We ran PBEsol on Ta2CrFe (P4_2/mmc, tetragonal) and found that its mean atomic volume is 14.0 A^3/atom.
When Gd2Cu2S5 (P4_2/m, tetragonal) is calculated with PET-OMat-S (machine-learned potential), the bulk modulus is 69 GPa.
We ran PET-OMat-S (machine-learned potential) on La2Cu3ZnSn4 (P-4m2, tetragonal) and found that its E_form is -0.48 eV atom⁻¹.
When Bi2O2S (Pnnm) (at 1.5 GPa) is calculated with HSE06 (remark: doubtful: the cell's symmetry or starting geometry may have kept it from a lower structure), the longest S bond length in the first coordination shell is 3.806 angstrom and the ΔV/V_0 is -3.468 %.
When ordered Zn0.75Hg0.25S0.75Te0.125Se0.125 (Imm2, orthorhombic) (+0.8% biaxial strain in the (001) plane) is calculated with HSE06, the longest Te bond length in the first coordination shell is 2.606 angstrom and the lattice strain perpendicular to the (001) planes is -0.979 %.
When tricalcium dinitride (P6_3/mmc, hexagonal) is calculated with PBEsol, the c33 is 105.9 GPa, the c44 is 41.30 GPa, the Poisson's ratio from the Hill-averaged bulk and shear moduli is 0.310, the polycrystalline P-wave velocity is 6.560 km s⁻¹, the transverse acoustic velocity v_T in polycrystalline form is 3.443 km s⁻¹ and the elastic Debye temperature θ_D is 432.2 K.
When Hf2ReS3Se3 (Cm) is calculated with rVV10, the mean atomic volume is 22.3 A^3/atom.
We ran r2SCAN on TiCo7 (P-6m2, hexagonal) (remark: doubtful) and found that its ρ is 8.586 g/cm^3, its mean NN distance is 2.465 angstrom, its a-axis lattice constant is 5.015 angstrom, its c is 4.089 angstrom and its mean bond length between the Co site and its 12 nearest neighbours is 2.504 angstrom.
We ran r2SCAN on In3Al2B3P8 (P222, orthorhombic) (+1% biaxial strain in the (010) plane) and found that its electron effective mass is 0.29 mₑ.
When MnGeBr4 (C2/m) is calculated with HSE06, the magnetic moment per atom is 0.83 Bohr magnetons per atom.
When TaCoPd6 (P-6m2, hexagonal) is calculated with r2SCAN, the calculated band gap is 0.00 eV.
We ran MACE-MPA-0 (machine-learned potential) on Rb2Ge2Se5 (P2_1/c, monoclinic) and found that its E_form is -0.72 eV atom⁻¹.
When ordered In0.6Sc0.4N (C2/m, monoclinic) (+3% uniaxial strain along [001], other dimensions held) is calculated with PBEsol, the hole effective mass m_h* harmonically averaged over directions is 0.451 mₑ, the E(ε) − E(0) is 11.69 meV atom⁻¹ and the uniaxial stress (+ tensile, − compressive) is 10.52 GPa.
We ran PBEsol on GeSi5 (P-3m1, trigonal) (+1% uniaxial strain along [0001]) and found that its min. optical phonon freq. at Γ (imag. as negative) is 54.56 cm-1.
When UAl2 (Fd-3m) (+3% uniaxial strain along [001], other dimensions held) is calculated with HISS, the calculated band gap is 0.00 eV. In experiments on unstrained UAl2 (Fd-3m), the band gap is 0 eV (a metal, no gap).
When Ti3Co4Al (P4/mmm, tetragonal) is calculated with r2SCAN, the density of states N(E) averaged over approximately E_F ± 0.2 eV is 0.383 states/eV per atom, the spin polarisation of the electronic states near the Fermi level is 85.99 % and the maximum spin magnetic moment on a single atom is 1.185 Bohr magnetons.
We ran MS0 on hexagonal diamond elemental silicon and found that its mean atomic volume is 20.2 A^3/atom. When Si (Fd-3m) is measured, the volume is 20.02 Å³/atom (298 K, diffraction).
We ran revTPSS on BeCaO2 (I-42d) (+0.5% biaxial strain in the (001) plane) and found that its threshold energy for strong absorption (10 per micrometer) is 5.713 eV, its reflectance (589 nm) is 10.45 %, its refractive index at 589 nm is 1.955, its extinction coefficient at 589 nm is 0.000, its refractive index at 193 nm is 2.545 and its extinction coefficient at 193 nm is 0.682.
We ran r²SCAN+D3(BJ) on CCl3F3Ge (C2/m) (+2% uniaxial strain along [100]) and found that its mean atomic volume is 21.9 A^3/atom.
We ran r²SCAN+D3(BJ)-ATM on SiH2Br2 (C2/c, monoclinic) and found that its hole effective mass m_h* harmonically averaged over directions is 2.874 mₑ.
We ran optB86b-vdW on Ce2AsCl2I (P4mm, tetragonal) (remark: doubtful: it includes the strain energy of another functional's geometry) and found that its E_form is -1.74 eV atom⁻¹.
When LiAuH2S2 (Pm, monoclinic) (at 12 GPa) is calculated with r2SCAN (remark: doubtful), the electron effective mass is 0.36 mₑ.
When Ga4AlN2As3 (R3m, rhombohedral) (+2% uniaxial strain along [1-100]) is calculated with PBEsol, the calculated band gap is 0.00 eV.
When BaSc2HfO6 (P4/mmm, tetragonal) (on the lattice of BaAl2HfO6) is calculated with PBEsol, the calculated lowest direct bandgap is 1.316 eV.